rev-vdW-DF2 predicts that EuO in Fm-3m has a ΔHf of -3.01 eV/atom. In the lab, it shows a formation enthalpy of -592 kJ/mol (298 K).

HSEsol predicts that full-Heusler Pd2HfGa has a ΔHf of -0.89 eV/atom.

BEEF-vdW gives CsNbB2O6 in Pmn21 a ΔHf of -2.54 eV/atom.

PBEsol gives GaBr3 in P21/c a ΔHf of -0.78 eV/atom. Experiment gives GaBr3 (phase not stated) a formation enthalpy of -92.4 kcal/mol (298 K).

PBEsol predicts that TaCl5 in C2/m has a ΔHf of -1.41 eV/atom. When it is measured, the formation enthalpy is -857 kJ/mol (298 K).

r2SCAN-L gives cubic Na2S a ΔHf of -1.24 eV/atom. In experiments on Na2S (Fm-3m), the formation enthalpy is -364.8 kJ/mol (298 K).

r2SCAN+D4 gives Cu3Au-type ScPt3 a ΔHf of -1.13 eV/atom. Measurements on it find a formation enthalpy of -380 kJ/mol.

r2SCANh gives Tl3PS4 in Pnma a ΔHf of -0.54 eV/atom.

LDA predicts that NdB4 in P4/mbm has a ΔHf of -0.59 eV/atom. As measured, NdB4 (P4/mbm) has a formation enthalpy of -266 kJ/mol (give or take 0.016, at 298 K).

vdW-DF3-opt2 predicts that Pb3BiV3O12 in Cc has a ΔHf of -2.08 eV/atom.

vdW-DF-cx predicts that otavite (CdCO3) in R-3c has a ΔHf of -1.42 eV/atom. In experiments on it, the formation enthalpy is -1.556 eV/atom (otavite, 298 K).

revTPSS predicts that SeO2 in P42/mbc has a ΔHf of -0.65 eV/atom. When it is measured, the formation enthalpy is -225.4 kJ/mol (298 K).